Calculated properties

crystal; symmetry; system; theory; result; expt.
triclinic C16H28Cl2F6P2Pd; P-1, triclinic; -; r²SCAN+rVV10; "Bader volume averaged over Pd sites 21.1 Å³; Bader volume averaged over C sites 9.1 Å³; Bader volume averaged over P sites 10.1 Å³; Bader volume averaged over H sites 6.7 Å³; Bader volume averaged over Cl sites 29.8 Å³; Bader volume averaged over F sites 15.5 Å³"; -
La3RhIn3Ge2; P-62m; -; DFT (r2SCAN); average imaginary part of the interband relative permittivity (800–2500 nm) 20; -
Cs2NpO2Br4; C2/m; -; r²SCAN+U; "depth of the other spin channel's band edge below the valence band maximum 0.02 eV; opposite-spin conduction band edge above the CBM 0.62 eV"; -
orthorhombic HfZr2N4; Cmcm, orthorhombic; -; r²SCAN + spin-orbit coupling; band gap E_g including spin-orbit coupling (r2SCAN) 0.26 eV; -
tetragonal FeRhPt2; I4/mmm, tetragonal; -; DFT (r2SCAN); total magnetic moment per atom 1.28 μ_B/atom; -
triclinic C32H30N4O4; P-1, triclinic; -; r²SCAN+rVV10; m* of holes at 6° from the a-axis 15 m_e; -
tetragonal TaRhPtCu; I-4m2, tetragonal; -; DFT (r2SCAN); "5d-projected electron count per Ta site in the occupied bands 3.9; occupied Ta 5d band center relative to the Fermi level -3.38 eV; 4d-projected electron count per Rh site in the occupied bands 8.3; occupied Rh 4d band center relative to the Fermi level -2.90 eV; 5d-projected electron count per Pt site in the occupied bands 8.9; occupied Pt 5d band center relative to the Fermi level -4.25 eV"; -
monoclinic NiMnCl4; P2/m, monoclinic; -; r²SCAN+U+rVV10 shifted to the HSE06 gap; "threshold energy for direct absorption of 1 per micrometer 3.89 eV; computed onset energy in excess of the band gap E_g 0.29 eV; threshold energy for direct absorption of 10 per micrometer 5.08 eV; α_direct at λ = 589 nm 0.00 per μm; ideal solar conversion efficiency of a 0.5 micron thick PV cell without phonon-assisted absorption 0.2 %"; -
triclinic VO2F; P1, triclinic; -; DFT (r2SCAN); "average V Bader charge 2.39 e; average O Bader charge -0.85 e; average F Bader charge -0.68 e"; -
SrPd4F12; Im-3; -; DFT (r2SCAN); "average Sr Bader charge 1.74 e; average Pd Bader charge 1.49 e; average F Bader charge -0.64 e"; -
tetragonal Ba3LaCd4; P4/mmm, tetragonal; -; DFT (r2SCAN); "average Ba Bader charge 1.07 e; average La Bader charge 1.18 e; average Cd Bader charge -1.10 e"; -
monoclinic YNi8Si3; C2/c, monoclinic; -; DFT (r2SCAN); "average Y Bader charge 1.80 e; average Ni Bader charge -0.33 e; average Si Bader charge 0.28 e"; -
orthorhombic ScNbFe; Amm2, orthorhombic; -; DFT (r2SCAN); "shortest Fe–Fe bond length 2.45 Å; minimum Nb–Fe interatomic distance 2.58 Å; minimum Sc–Fe interatomic distance 2.91 Å; shortest Sc–Sc bond length 2.98 Å"; -
orthorhombic CoF2; Pbcn, orthorhombic; -; r²SCAN+U; VB1–VB2 splitting in the spin channel of the VBM 0.00 eV; -
orthorhombic FeF2; Pbcn, orthorhombic; -; r²SCAN+U; "pressure coefficient of the band gap dE_g/dP 7.9 meV/GPa; computed dE_g/d ln V -0.79 eV; computed a_V (lowest direct gap) -0.79 eV; normalized volume derivative of the magnetic moment, (V/M)(dM/dV) 0.05; bulk modulus of elasticity 100 GPa"; FeF2 (P42/mnm): bulk modulus 100 GPa
BaOs4Sb12; Im-3; -; DFT (r2SCAN); "bare plasma frequency ω_pl 1.91 eV; rms band velocity at the Fermi level 2.22 ×10⁵ m/s; bulk resistivity × electron mean free path 35.7 ×10⁻¹⁶ Ω m²"; -
orthorhombic SrNpO3; Imma, orthorhombic; -; DFT (r2SCAN); electron band mass 3.60 m_e; -
Y2IrGa; P21/m; 193Ir Mössbauer spectrum; DFT (r2SCAN); Ir isomer shift relative to Ir metal 1.79 mm/s; -
tetragonal MnFe2Pt; I4/mmm, tetragonal; -; DFT (r2SCAN); "absolute value of the spin moment μ_S at the Mn site (SOC included) 3.69 Bohr magnetons; absolute value of the spin moment μ_S at the Fe site (SOC included) 2.96 Bohr magnetons; total spin magnetization with SOC 2.10 μB per formula unit"; -
orthorhombic Ba5RhAu2; Pbam, orthorhombic; -; DFT (r2SCAN); (ρλ)_max (worst transport axis) 41.2 ×10⁻¹⁶ Ω m²; -
Sr4BiPO; I4mm; -; r²SCAN + spin-orbit coupling; "spin splitting of the valence band 0.00 meV; CB spin splitting 0.00 meV"; -
MnAu3Zn4; C2/m; -; DFT (r2SCAN); "Bader volume averaged over Mn sites 12.7 Å³; Bader volume averaged over Au sites 19.5 Å³; Bader volume averaged over Zn sites 13.4 Å³"; -
K3OsN3; Cmcm; -; DFT (r2SCAN); "m_h* along b 3.2 m_e; a-axis hole effective mass 5.7 m_e; hole effective mass along c 6.3 m_e"; -
monoclinic Zr3Pt2Ga4; C2/m, monoclinic; -; DFT (r2SCAN); "4p-projected electron count per Ga site in the occupied bands 2.3; occupied Ga 4p band center relative to the Fermi level -3.53 eV"; -